Calculated properties

1. tetragonal Mn$_{7}$Pd$_{9}$ [I4/mmm], -1.2% equibiaxial strain in (110): PBEsol (remark: not the ground state) cell parameter a 8.148 angstrom, c-axis lattice parameter 6.858 angstrom, density 9.795 g/cc, mean NN distance 2.604 angstrom, minimum first-shell distance around Pd 2.577 angstrom, maximum first-shell bond length around palladium 3.200 angstrom
2. γ-TeO$_{2}$ [P2$_{1}$2$_{1}$2$_{1}$]: HSE06 cell parameter a 4.479 angstrom, lattice constant b 4.931 angstrom, c-axis lattice parameter 8.901 angstrom, density 5.393 g/cc, mean NN distance 1.862 angstrom, minimum first-shell distance around O 1.849 angstrom [observed: a = 4.343 Å (single crystal, 296 K, single-crystal X-ray diffraction, on the paper's own axes); TeO2 (paratellurite, P43212): density 6.018 g/cm³ (X-ray)]
3. MgSc2Fe [P4/mmm], +2% biaxial strain in the (001) plane: r2SCAN cell parameter a 3.215 angstrom, c-axis lattice parameter 7.597 angstrom, density 3.596 g/cc, mean NN distance 2.833 angstrom, minimum first-shell distance around Sc 2.706 angstrom, maximum first-shell bond length around scandium 3.257 angstrom
4. monoclinic Sn$_{2}$TiTe$_{2}$Se$_{4}$ [C2/m]: r2SCAN+rVV10 cell parameter a 6.840 angstrom, lattice constant b 11.55 angstrom, c-axis lattice parameter 6.218 angstrom, density 5.792 g/cc, mean NN distance 2.663 angstrom, angle β between the conventional lattice vectors a and c 91.69 deg